Within LDA+SOC, WVGe$_4$ (space group Pmc2$_1$) is found to have an average DOS within approximately ±0.4 eV of the Fermi level of 0.417 states/eV per atom.

SnMo$_2$WSe$_8$ (space group P$\bar{6}$m2) was studied in vdW-DF-cx, where its average DOS within approximately ±0.4 eV of the Fermi level equals 0.197 states/eV per atom.

Within GGA-PBEsol, ZnMg$_3$S$_3$Se (space group Pmm2) (under biaxial strain of -3% in the (001) plane, other dimensions fixed) is found to have a frequency of the lowest Γ-point optical mode (negative values denote imaginary frequencies) of 46.23 1/cm, an orientationally averaged electronic relative permittivity ε$_r$,∞ of 4.752 and a directionally averaged long-wavelength refractive index of 2.180.

A sheet of WMoS4 was studied in vdW-DF-cx, where its ionisation energy equals 5.94 eV.

Cu$_3$Co (space group Cmmm) was studied in PET-OMat-S (machine-learned potential) (remark: without LO-TO splitting), where its highest Γ-point phonon frequency equals 265 1/cm.

Within WC, Zn2LaTaN4 (space group I-4m2) (remark: doubtful: it includes the strain energy of another functional's geometry) is found to have an E$_{form}$ of -0.77 eV per atom.

PdNi$_2$Co (space group I$\bar{4}$m2) was studied in GGA-PBEsol, where its magnetic moment per atom equals 0.84 μB/atom.

Within HSE06@PBE, NbTaMgO$_6$ (space group P$\bar{4}$2$_1$m) (uniaxial ε_[001] = -2.4%, ε$_⊥$ = 0) is found to have a calculated E$_g$ (direct) of 4.429 eV.

Within GGA-PBE, ordered NiSi$_{0.25}$Ge$_{0.75}$ (space group Pm) is found to have a length of lattice vector a of 5.356 Å, a lattice parameter b of 3.442 Å, a c-axis lattice parameter of 5.801 Å, a crystal density of 7.466 g/cm^3, a ⟨d$_{NN}$⟩ of 2.338 Å and a conventional unit-cell parameter β of 90.00 °.

Sn$_4$C$_3$Ge (space group P3m1) (+1% axial strain in the [1$\bar{1}$00] direction) was studied in rev-vdW-DF2, where its calculated bandgap energy equals 0.00 eV.

sinoite (Si$_2$N$_2$O) ((010) in-plane biaxial strain of +2.4%) was studied in GGA-PBEsol, where its length of lattice vector a equals 9.145 Å, its lattice parameter b equals 5.455 Å, its c-axis lattice parameter equals 4.984 Å, its crystal density equals 2.676 g/cm^3, its ⟨d$_{NN}$⟩ equals 1.685 Å and its min. O–1NN distance equals 1.647 Å. Experimentally, Si2N2O (Cmc21) has a = 8.871, b = 5.491, c = 4.85 Å (diffraction, on the paper's own axes). Experimentally, unstrained Si2N2O (orthorhombic, Cmc21) has a density of 2.81 g/cm³ (theoretical density).

Ni$_2$Cu$_3$Rh$_3$ (space group R$\bar{3}$m) was studied in revPBE, where its average DOS within approximately ±0.2 eV of the Fermi level equals 1.386 states/eV per atom, its spin polarisation of the electronic states near the Fermi level equals -30.68 % and its maximum spin magnetic moment on a single atom equals 0.506 Bohr magnetons.

Within GGA-PBE, Nowotny–Juza ZnLiN is found to have a volume per atom of 10.0 Å^3/atom. Measurements on it find a volume of 9.67 Å³/atom (diffraction).

Zr$_2$SrBaO$_6$ (space group Amm2) ((001) in-plane biaxial strain of -0.5%) was studied in GGA-PBEsol, where its conduction-band effective mass equals 0.50 m_0.

Sn$_3$SeTe$_2$ (space group P$\bar{3}$m1) ((0001) in-plane biaxial strain of +2.4%) was studied in GGA-PBEsol, where its out-of-plane strain normal to (0001) equals -2.639 %.

ordered YMg$_{1.5}$Cd$_{2.5}$ (space group Amm2) was studied in r²SCAN, where its volume per atom equals 24.2 Å^3/atom.

AlSc$_2$N$_3$ (space group R3) was studied in GGA-PBEsol, where its crystal density equals 3.605 g/cm^3, its ⟨d$_{NN}$⟩ equals 2.007 Å, its length of lattice vector a equals 6.146 Å, its c-axis lattice parameter equals 13.43 Å and its avg. NN distance at the Sc site (4 neighbors) equals 2.109 Å.

Within GGA-PBE, CrCuBa$_2$F$_8$ (space group Fmmm) is found to have an E$_{form}$ of -2.91 eV per atom.

A free-standing 2D crystal of PtTe$_2$ was studied in r²SCAN, where its calculated bandgap energy equals 0.83 eV.

ZrHfN (space group Cmmm) (uniaxial ε_[010] = +2%, ε$_⊥$ = 0) was studied in r²SCAN, where its average DOS within approximately ±0.2 eV of the Fermi level equals 0.422 states/eV per atom, its total energy per atom referenced to zero strain equals 6.596 meV/atom and its applied uniaxial stress (σ > 0 for tension) equals 6.462 GPa.

BiPb$_2$PO$_6$ (space group P4/mmm) was studied in LDA, where its density of states at the Fermi level equals 0.160 states/eV per atom.

Within MACE-MPA-0+D3(BJ) (machine-learned potential), Hf3Zr2S3Se7 (space group P3m1) (+0.75% biaxial strain in the (0001) plane) is found to have a volume per atom of 23.8 Å^3/atom.

wurtzite LiCl (sheared by +4.5% between the [0001] and [11$\bar{2}$0] axes) was studied in GGA-PBEsol, where its calculated E$_g$ (direct) equals 5.809 eV. Experimentally, unstrained LiCl (NaCl structure, Fm-3m) has a band gap of 9.4 eV.

Within SevenNet-0+D3(BJ) (machine-learned potential), K2CO3 (space group P63/mmc) (+3% uniaxial strain along [0001], other dimensions held) is found to have a total energy per atom referenced to zero strain of 1.287 meV/atom and an applied uniaxial stress (σ > 0 for tension) of 0.820 GPa.